First-principles data

Crystal  Space group  System  Theory  Remark  Result  experiment
Mg$_{3}$Sc$_{3}$Pt$_{2}$  P$\bar{6}$2m  -  HSE06 hybrid DFT  doubtful  DOS within ~0.2 eV of E$_{F}$ 0.434 states/eV per atom  -
purple plague (AuAl$_{2}$)  Fm$\bar{3}$m  (001) biaxial strain, ε = +2.4%  r2SCAN-L  -  DOS within ~0.2 eV of E$_{F}$ 0.311 states/eV per atom; Fermi velocity averaged over the Fermi surface 10.42 10⁵ m/s; elastic strain energy 7.094 meV per atom; mean in-plane stress (negative in compression) 2.766 GPa  -
Ti6ZnSi  Pm-3  -  DFT (PBEsol)  -  DOS within ~0.2 eV of E$_{F}$ 1.139 states/eV per atom; G$_{Hill}$ 69.81 GPa; modulus of elasticity (Hill average) 177.8 GPa; elastic stiffness coefficient c$_{11}$ 231.0 GPa; elastic stiffness coefficient c$_{12}$ 80.69 GPa; elastic stiffness coefficient c$_{44}$ 66.45 GPa  -
VMnGa$_{2}$  F$\bar{4}$3m  -  r2SCAN meta-GGA  doubtful: a missing or small moment may come from starting with too little spin, or none  DOS within ~0.2 eV of E$_{F}$ 0.142 states/eV per atom  -
IrNiCu  I4mm  -  HSE06 hybrid DFT  -  DOS within ~0.2 eV of E$_{F}$ 0.706 states/eV per atom; Fermi velocity averaged over the Fermi surface 3.883 10⁵ m/s; G$_{Hill}$ 85.88 GPa; modulus of elasticity (Hill average) 227.6 GPa; elastic stiffness coefficient c$_{11}$ 358.2 GPa; elastic stiffness coefficient c$_{12}$ 169.8 GPa  -
Sn$_{2}$Si$_{3}$C$_{4}$Ge  R3m  pressure: 3 GPa  DFT (PBEsol)  -  DOS within ~0.2 eV of E$_{F}$ 0.128 states/eV per atom  -
Ba$_{2}$Zn$_{2}$SiAl  P$\bar{6}$m2  lattice fixed to that of Ba$_{2}$Zn$_{2}$SiSn  DFT (PBEsol)  -  DOS within ~0.2 eV of E$_{F}$ 0.634 states/eV per atom; free-carrier plasma energy averaged over all directions 3.113 eV; free-carrier plasma energy in the ab plane 3.746 eV; c-axis Drude plasma frequency 1.004 eV; directionally averaged resistivity–mean free path product 24.52 10⁻¹⁶ Ω m²; (ρλ)_ab 17.33 10⁻¹⁶ Ω m²  -
Sr$_{3}$Ga$_{2}$As$_{4}$  C2/m  -  r2SCAN meta-GGA  -  DOS within ~0.2 eV of E$_{F}$ 0.078 states/eV per atom  -
BaFeRhP2  I-4m2  -  MS-PBEl  -  DOS within ~0.2 eV of E$_{F}$ 0.358 states/eV per atom  -
LaEuPo$_{2}$  P4/mmm  shear strain of +0.75% between the [001] and [100] directions  r2SCAN meta-GGA  -  DOS within ~0.2 eV of E$_{F}$ 0.463 states/eV per atom; Fermi velocity averaged over the Fermi surface 5.933 10⁵ m/s; electron spin polarization in an energy window around E$_{F}$ 8.75 %; largest single-site spin moment (m$_{max}$) 6.966 μB; elastic strain energy 0.086 meV per atom; σ$_{shear}$ 0.099 GPa  -
WZnAl$_{2}$  I$\bar{4}$m2  pressure: 5 GPa  DFT (PBEsol)  -  DOS within ~0.2 eV of E$_{F}$ 0.136 states/eV per atom  -
W$_{2}$P  I4/mcm  lattice fixed to that of W$_{2}$B  HSE06 hybrid DFT  -  DOS within ~0.2 eV of E$_{F}$ 0.394 states/eV per atom  -
ZnWN2  P63mc  -  DFT (PBEsol)  -  DOS within ~0.2 eV of E$_{F}$ 0.041 states/eV per atom; G$_{Hill}$ 133.5 GPa; modulus of elasticity (Hill average) 343.2 GPa; elastic stiffness coefficient c$_{11}$ 490.6 GPa; elastic stiffness coefficient c$_{12}$ 148.5 GPa; elastic stiffness coefficient c$_{13}$ 118.7 GPa  -
MoV$_{2}$S$_{6}$  R$\bar{3}$  -  rVV10  -  DOS within ~0.2 eV of E$_{F}$ 0.628 states/eV per atom; G$_{Hill}$ 32.04 GPa; modulus of elasticity (Hill average) 79.30 GPa; elastic stiffness coefficient c$_{11}$ 165.9 GPa; elastic stiffness coefficient c$_{12}$ 25.04 GPa; elastic stiffness coefficient c$_{13}$ 22.99 GPa  -
TaMo$_{4}$  I4/m  (001) biaxial strain, ε = +3.6%  DFT-LDA  -  DOS within ~0.2 eV of E$_{F}$ 0.551 states/eV per atom; elastic strain energy 64.03 meV per atom; mean in-plane stress (negative in compression) 17.13 GPa  -
RePt3  I4/mmm  -  r2SCAN+SOC  -  DOS within ~0.2 eV of E$_{F}$ 0.674 states/eV per atom; Fermi velocity averaged over the Fermi surface 4.886 10⁵ m/s  -
La2AsSe  P4/mmm  -  N12  -  DOS within ~0.2 eV of E$_{F}$ 0.501 states/eV per atom; Fermi velocity averaged over the Fermi surface 5.117 10⁵ m/s; G$_{Hill}$ 38.83 GPa; modulus of elasticity (Hill average) 98.31 GPa; elastic stiffness coefficient c$_{11}$ 118.6 GPa; elastic stiffness coefficient c$_{12}$ 70.50 GPa  -
RuSn$_{2}$  I4/mcm  +2% (110) biaxial strain, out-of-plane dimension fixed  DFT (PBEsol)  -  DOS within ~0.2 eV of E$_{F}$ 0.678 states/eV per atom; elastic strain energy 14.31 meV per atom; mean in-plane stress (negative in compression) 5.594 GPa  -
inverse Heusler Mn$_{2}$RuSn  F$\bar{4}$3m  -  HISS  -  DOS within ~0.2 eV of E$_{F}$ 0.299 states/eV per atom; electron spin polarization in an energy window around E$_{F}$ 40.69 %; largest single-site spin moment (m$_{max}$) 4.315 μB  -
Y$_{3}$Pt$_{2}$Zn  P4/mmm  -  r2SCAN meta-GGA  -  DOS within ~0.2 eV of E$_{F}$ 0.547 states/eV per atom  -
CrB-type tantalum monoboride  -  -  r2SCAN meta-GGA  -  DOS within ~0.2 eV of E$_{F}$ 0.201 states/eV per atom; Fermi velocity averaged over the Fermi surface 6.818 10⁵ m/s; G$_{Hill}$ 227.5 GPa; modulus of elasticity (Hill average) 544.9 GPa; Poisson's ratio ν$_{H}$ in the Hill approximation 0.197; longitudinal wave velocity of the polycrystalline aggregate 6.532 km s⁻¹  -
rutile ruthenium dioxide  -  -  r2SCAN meta-GGA  -  DOS within ~0.2 eV of E$_{F}$ 0.507 states/eV per atom; free-carrier plasma energy averaged over all directions 3.395 eV; free-carrier plasma energy in the ab plane 3.450 eV; c-axis Drude plasma frequency 3.281 eV; directionally averaged resistivity–mean free path product 14.25 10⁻¹⁶ Ω m²; (ρλ)_ab 13.88 10⁻¹⁶ Ω m²  plasma energy 5.22 eV (Drude term of Drude-Lorentz fit, bulk), plasma energy 3.16 eV (in the basal plane, reflectivity)
V$_{2}$MoAu  P4/mmm  -  HSE06 hybrid DFT  -  DOS within ~0.2 eV of E$_{F}$ 0.824 states/eV per atom; Fermi velocity averaged over the Fermi surface 3.364 10⁵ m/s; G$_{Hill}$ 57.65 GPa; modulus of elasticity (Hill average) 158.8 GPa; elastic stiffness coefficient c$_{11}$ 326.9 GPa; elastic stiffness coefficient c$_{12}$ 174.5 GPa  -
NbPt2  Immm  +1% uniaxial strain along [010]  WC  -  DOS within ~0.2 eV of E$_{F}$ 0.543 states/eV per atom; Fermi velocity averaged over the Fermi surface 6.216 10⁵ m/s  -